According to DFT (PBEsol), Gd2O2S (space group I4/mmm) has a mean atomic volume of 16.9 Å^3/atom. In the lab, Gd2O2S (P-3m1) shows a volume of 17.12 Å³/atom (diffraction). At the WC level, Te (space group C2/m) (at 4 GPa) (remark: doubtful: it includes the strain energy of another functional's geometry) shows a H − H(Pm-3m) of 8.05 meV/atom. According to DFT (LDA), ordered In0.25Ga0.75N (space group Cm) has an effective mass of electrons of 0.11 m₀. According to GFN1-xTB (tight binding), Mo3ReS8 (space group Pmm2) (-1% biaxial strain in the (010) plane) (remark: doubtful: it relaxed to a cell whose proportions differ from the given one's by over 8%) has a DOS near E_F (about ±0.4 eV) of 0.228 states/eV per atom, a strain energy of 2.053 meV/atom and a mean in-plane stress (negative in compression) of -1.828 GPa. According to DFT (r2SCAN), As5 Ga1 In6 N2 (space group R3m) has a theoretical VBM–CBM gap of 0.00 eV. According to revTPSS, Al1 Ga2 In1 O6 (space group R3) (-2.4% biaxial strain in the (0001) plane) (remark: doubtful) has a hole eff. mass (directional harmonic avg.) of 2.412 m₀. At the BLYP level, CsCl-type AuMg shows an incompressibility of 85 GPa. According to MACE-MPA-0 (machine-learned potential), Al1 Ga1 Gd2 O6 (space group C2/m) has a frequency of the lowest Γ-point optical mode (negative values denote imaginary frequencies) of -130.8 cm^-1. At the RPBE level, ordered GaP0.75As0.25 (space group R-3m) shows a DOS near E_F (about ±0.2 eV) of 0.483 states/eV per atom. At the HSE06@PBE level, Ca5 O6 Zn1 (space group P-6m2) (+3% biaxial strain in the (0001) plane) shows a theoretical minimum direct energy gap of 3.896 eV. At the PBE+D3(BJ) level, 3R-MoSSe (space group R3m) (+1% biaxial strain in the (0001) plane) shows a frequency of the lowest Γ-point optical mode (negative values denote imaginary frequencies) of 205.1 cm^-1, a ⟨ε_∞⟩ of 14.24 and a directionally averaged long-wavelength refractive index of 3.773. According to DFT (PBEsol), AlBN2 (space group P-4m2) (+1% biaxial strain in the (110) plane) has a (110) out-of-plane strain of -0.956 %.